monoclinic LiMnO2 [P21/c] (element: Mn) was studied in PBEsol+U+V (U and V by linear response), where its band gap by PBEsol+U+V equals 2.38 eV.

orthorhombic Cu2CoO3 [Pmmn] was studied in PBEsol+U+V (U and V by linear response), where its band gap by PBEsol+U+V equals 2.40 eV. Experiment gives Cu2CoO3 (Pmmn) a band gap of 1.34 eV (nanostructure, diffuse reflectance).

Within PBEsol+U+V (U and V by linear response), CuVF8 [P-1] (element: Cu) is found to have a band gap by PBEsol+U+V of 2.36 eV.

Within PBEsol+U+V (U and V by linear response), tetragonal K2MnF5 [P4/mmm] (element: Mn) is found to have a band gap by PBEsol+U+V of 3.36 eV.

rhombohedral LiFeF6 [R-3] (element: Fe) was studied in PBEsol+U+V (U and V by linear response), where its band gap by PBEsol+U+V equals 2.47 eV.

tetragonal RaBaCoF6 [I4mm] was studied in PBEsol+U+V (U and V by linear response), where its band gap by PBEsol+U+V equals 5.50 eV.

tetragonal MnGeN2 [I-42d] (element: Mn) was studied in PBEsol+U+V (U and V by linear response), where its band gap by PBEsol+U+V equals 2.00 eV. Experiment gives MnGeN2 (Pna21) a band gap of 2.5 eV (powder, diffuse reflectance).

Within PBEsol+U+V (U and V by linear response), tetragonal CrAsO4 [I41md] (element: Cr) is found to have a band gap by PBEsol+U+V of 1.16 eV.

monoclinic V2O5 [Cc] (element: V) was studied in PBEsol+U+V (U and V by linear response), where its band gap by PBEsol+U+V equals 2.89 eV. In experiments on V2O5 (Pmmn), the band gap is 2.17 eV.